1. MgZn$_5$Te$_6$ (space group P3m1, No. 156), (10$\bar{1}$0) biaxial strain, ε = +1.6%: r²SCAN mean atomic volume 30.0 Å³ per atom
2. zinc-blende Si$_{0.5}$Ge$_{0.5}$ (space group F$\bar{4}$3m, No. 216): LDA mean atomic volume 20.8 Å³ per atom
3. Ni$_2$AuAl (space group P4/mmm, No. 123): WC mean atomic volume 12.8 Å³ per atom
4. NbRuP (space group F$\bar{4}$3m, No. 216): r²SCAN mean atomic volume 16.4 Å³ per atom
5. K4SeSO6 (space group P3m1): LDA mean atomic volume 16.9 Å³ per atom
6. tetragonal scheelite BiVO$_4$, (110) biaxial strain, ε = +1.5%: r²SCAN+rVV10 mean atomic volume 12.8 Å³ per atom [experimental value: unstrained BiVO4 (Pbcn): volume 13.44 Å³/atom (diffraction)]
7. TiSi$_4$C$_5$ (space group I$\bar{4}$m2, No. 119): PBEsol mean atomic volume 10.8 Å³ per atom
8. Ni$_3$Pb (space group P6$_3$/mmc, No. 194): MS-B86bl mean atomic volume 13.3 Å³ per atom
9. CuScBiCrO$_6$ (space group Cm, No. 8): PBEsol (remark: doubtful) mean atomic volume 11.3 Å³ per atom
10. ordered AlP$_{0.75}$Sb$_{0.25}$ (space group Amm2, No. 38): GFN1-xTB (tight binding) mean atomic volume 22.1 Å³ per atom
11. BaPtSn$_3$ (space group I4mm, No. 107): mBEEF mean atomic volume 26.7 Å³ per atom
12. FeMn$_3$B$_2$ (space group Fmm2, No. 42), (001) biaxial strain, ε = +2%: rMS-RPBEl mean atomic volume 8.7 Å³ per atom
13. HfTiMoCu (space group Imm2): r²SCAN mean atomic volume 16.2 Å³ per atom
14. LaNiZnGa$_2$ (space group I$\bar{4}$m2, No. 119): HSEsol mean atomic volume 18.1 Å³ per atom
15. LuSbO4 (space group C2/c): SevenNet-l3i5 (machine-learned potential) mean atomic volume 12.2 Å³ per atom
16. In$_4$AlSb$_3$P$_2$ (space group Cm, No. 8), (001) biaxial strain, ε = +1%: PBEsol mean atomic volume 29.7 Å³ per atom
17. HgZn$_2$TeSe$_2$ (space group Imm2, No. 44): r²SCAN+D4+SOC mean atomic volume 26.3 Å³ per atom
18. wurtzite AlN (space group P63mc), -1.5% biaxial strain in the (11-20) plane: revTPSS mean atomic volume 10.3 Å³ per atom [experimental value: unstrained AlN (P63mc): volume 10.43 Å³/atom (diffraction)]
19. SnPb$_3$S$_8$ (space group R$\bar{3}$, No. 148): PET-OMat-S (machine-learned potential) mean atomic volume 27.9 Å³ per atom
20. Hf2ZrS4Te2 (space group P3m1), at 4 GPa: HSE06+D3(BJ) mean atomic volume 21.7 Å³ per atom
21. AlB2-type ScZn$_2$: LDA mean atomic volume 16.1 Å³ per atom
22. KGaH$_2$ (space group Cmcm, No. 63): MACE-MPA-0 (machine-learned potential) mean atomic volume 18.7 Å³ per atom
23. YbNi$_2$Si$_2$ (space group I4/mmm, No. 139): N12 mean atomic volume 14.2 Å³ per atom
24. BaLa2ZnTe5 (space group I4/mcm): SG4 mean atomic volume 31.5 Å³ per atom